Computed values

compound  symmetry  system  functional  calculated energy gap [eV]  measured
Ga2AlSb3  Imm2, orthorhombic  under an applied pressure of 4.5 GPa  PBE0@PBE  1.9  -
Zr2InB  P6_3/mmc, hexagonal  strained +3% in shear between [11-20] and [1-100]  r2SCAN  0.0  -
NaLiTa2O6  Cmmm, orthorhombic  -  HSE03  3.5  -
CuPt-ordered In2PAs  -  (0001) in-plane biaxial strain of -2%  r2SCAN  0.6  -
Sb2Te2ClI  P3m1, trigonal  -  HSE06  1.0  -
CO2  I-42d  -  PBE  7.5  -
In2TeSe  -  2D slab  SCAN  1.6  -
silicon(IV) sulfide  Ibam, orthorhombic  under an applied pressure of 8 GPa  HSE06@PBE  3.0  -
half-Heusler LuPdBi  -  -  rev-vdW-DF2  0.0  -
In2ScAlN4  Cm, monoclinic  same cell size and shape as In2GaAlN4  PBE  1.4  -
RbNaO  P4/nmm  -  r2SCAN  1.3  -
AuGaSTe  R3m, rhombohedral  same cell size and shape as AuInSTe  LAK  0.0  -
RuPb2TaO6  Fm-3m, cubic  (111) in-plane biaxial strain of -3%  PBE  0.0  -
InAlP2  Cm, monoclinic  -  GW (G0W0 from PBE)  2.2  Al0.5In0.5P (alloy, F-43m): smallest direct gap = 2.61 eV (film, 6e+17 carriers per cm³, p-type cladding layer in laser structure, photoreflectance)
calcium zirconium trioxide  P3m1, trigonal  ε_biax = +2% in the (0001) plane, all other strains zero  HSE06@PBE  5.5  -
anatase (titanium(IV) oxide)  -  under an applied pressure of 4.5 GPa  PBE0  4.3  TiO2 (anatase, I41/amd) at ambient pressure: band gap = 3.2 eV (bulk)
Ti2GeO6  C222  -  HSEsol  5.4  -
W4Pt3  Fmm2, orthorhombic  same cell size and shape as W4Ag3  PBE  0.0  -
AgAlO2  Pna21  +2.4% biaxial strain in the (010) plane, other dimensions held  WC  0.7  unstrained AgAlO2 (Pna21): band gap = 2.95 eV (powder)
MoReS3Se  Pm  -  PBE  0.0  -
In2Ga3AlAs6  Cm, monoclinic  -  HSE06  1.0  -
ScInGa2O6  P-3m1, trigonal  -  PBE  1.9  -
rutile germanium(IV) oxide  -  [001] axis strained uniaxially by +2%  HSE06@PBE  3.2  unstrained GeO2 (rutile, P42/mnm): band gap = 4.68 eV
V3B4  Immm, orthorhombic  (001) in-plane biaxial strain of -0.8%  optB88-vdW  0.0  -
Hf3S5Te  -  2D slab  HSE06@PBE  1.7  -
CdHgBr2I2  P-4m2, tetragonal  ε_biax = +3% in the (001) plane, all other strains zero  HSE06@PBE  2.1  -
WMoO6  Imma  at 3 GPa  HSE06@PBE  1.8  -
FeSi-type osmium monosilicide  -  -  HSE06@PBE  1.0  band gap = 0.34 eV (cubic FeSi type, 300 K)
InGaN2  Cm, monoclinic  -  GLLB-SC  1.1  In0.5Ga0.5N (alloy, wurtzite, P63mc): band gap = 1.75 eV (film, 295 K, optical absorption)
ScIn2YN4  P3m1  +1.5% biaxial strain in the (11-20) plane  PBE  0.8  -
Cu2Cr2PAs  P4mm, tetragonal  strained +1.8% in shear between [110] and [001]  PBEsol  0.0  -
TaTi3Si8  Pmm2, orthorhombic  -  r2SCAN  0.0  -